SrCaTa2O6 [Imm2] was studied in PET-OMAD-S (machine-learned potential), where its cell volume per atom equals 12.6 A^3/atom.

CuAlTe2 [P3m1] was studied in PBEsol (remark: without LO-TO splitting), where its maximum zone-center phonon frequency (no LO-TO splitting) equals 355 cm-1.

Within PBEsol, CaMgZn4As4 [P2/m] ([100], [010] shear strain component = +0.75%) is found to have an average nearest-neighbour interatomic distance of 2.563 angstrom, a shortest As–neighbor distance in the first coordination shell of 2.476 angstrom and a first-shell As bond distance (max.) of 2.957 angstrom.

KH2PO3S [Cm] was studied in SevenNet-l3i5+D3(BJ) (machine-learned potential), where its cell volume per atom equals 14.2 A^3/atom. Experiment gives KH2PO3S (Cm) a volume of 14.40 Å³/atom (293 K, diffraction).

Within r2SCAN, LiPtCoF6 [Cc] is found to have a magnetization M of 0.00 μ_B/atom.

Within HSE06+D3(BJ)-ATM, K2AgLuCl6 [Fm-3m] (P = 4 GPa) is found to have a calculated bandgap energy of 5.01 eV.

MnRu [Amm2] (at the lattice parameters of MnNi) was studied in r2SCAN, where its density of states N(E) averaged over approximately EF ± 0.4 eV equals 0.899 states/eV per atom.

ordered PbSe0.5Te0.5 [R3m] was studied in HSE06, where its calculated smallest direct gap equals 1.540 eV. Experimentally, PbSe0.5Te0.5 (alloy, Fm-3m) has a band gap of 0.3 eV (300 K, optical gap).

Within PBE, MoTaW2N4 [P2/m] (P = 2.5 GPa) is found to have a cell volume per atom of 10.3 A^3/atom.

BN [P6_3/mmc] was studied in PBEsol, where its cell volume per atom equals 5.3 A^3/atom. Experimentally, BN (F-43m) has a volume of 5.91 Å³/atom (diffraction).

InGaAl2O6 [R3] ((0001) biaxial strain, ε = +0.8%) was studied in PBE, where its strain along the (0001) plane normal equals -0.499 %.

Within LDA, CuRhAl2 [P4/mmm] is found to have a density of states N(E) averaged over approximately EF ± 0.2 eV of 0.348 states/eV per atom and a Fermi velocity averaged over the Fermi surface of 7.091 10⁵ m/s.